At the GLLB-SC level, zinc-blende GaN in F-43m shows a calculated smallest direct gap of 3.006 eV. When GaN (F-43m) is measured, the band gap is 3.28 eV (zinc blende, direct). According to PBEsol+D3, AlBNAs in R3m (+0.8% biaxial strain in the (10-10) plane) (remark: doubtful: the gap is so narrow that the bands may be crossed or inverted) has a calculated smallest direct gap of 0.469 eV. At the TASK level, zinc-blende BP in F-43m (-2.4% uniaxial strain along [111]) shows a calculated smallest direct gap of 3.264 eV. As measured, BP (F-43m) has a smallest direct gap of 4.25 eV (film, photo- and electroreflectance). At the r2SCAN level, TiSiC2 in P3m1 (under uniaxial strain of +2% in the [1-100] direction, other dimensions fixed) (remark: doubtful: the k-points may have missed a band edge, or a crossing of bands) shows a calculated smallest direct gap of 1.288 eV. At the r2SCAN level, rock-salt SrS (under 8 GPa) shows a calculated smallest direct gap of 3.110 eV. Experimentally, SrS (NaCl structure, Fm-3m) at ambient pressure has a smallest direct gap of 4.83 eV (2 K, at X). According to LDA, YAlN2 in P3m1 (+3% isotropic strain within the (0001) plane) has a calculated smallest direct gap of 1.830 eV. According to LDA, AlB2N3 in I-4m2 has a calculated smallest direct gap of 3.488 eV. At the HSE06 level, ordered In0.25Ga0.75Sb in P-4m2 shows a calculated smallest direct gap of 0.479 eV. As measured, In0.25Ga0.75Sb (alloy, F-43m) has a band gap of 0.5 eV (polycrystal, 300 K, electrical and optical). At the PBE0@PBE level, NaH in Fm-3m (under 6 GPa) shows a calculated smallest direct gap of 6.984 eV. According to optB86b-vdW, zinc-blende Si0.5Ge0.5 in F-43m (under 1.5 GPa) has a calculated smallest direct gap of 1.683 eV. At the GW (G₀W₀@PBE) level, cristobalite-like GeSe2 in I-42d shows a calculated smallest direct gap of 2.680 eV. Measurements on GeSe2 (P21/c) find a band gap of 2.5 eV (crystalline). At the PBE0 level, CaO (under 5 GPa) shows a calculated smallest direct gap of 6.882 eV. Experiment gives CaO (NaCl type, Fm-3m) at ambient pressure a smallest direct gap of 6.88 eV (single crystal, 2 K, direct gap at X point). At the HSE06@PBE level, CaMg2Sb2 in P-3m1 (at 2 GPa) shows a calculated smallest direct gap of 2.020 eV. According to GW (G₀W₀@PBEsol), B2NP in P-4m2 (under uniaxial strain of +1% in the [001] direction) has a calculated smallest direct gap of 1.370 eV. At the WC level, CaMg2Bi2 in P-3m1 (under 2 GPa) shows a calculated smallest direct gap of 0.702 eV. At the HSE06@PBE level, KTaO3 in Pm-3m (+1.5% isotropic strain within the (001) plane) shows a calculated smallest direct gap of 4.485 eV. When unstrained KTaO3 (Pm-3m) is measured, the smallest direct gap is 4.15 eV (295 K, spectroscopic ellipsometry).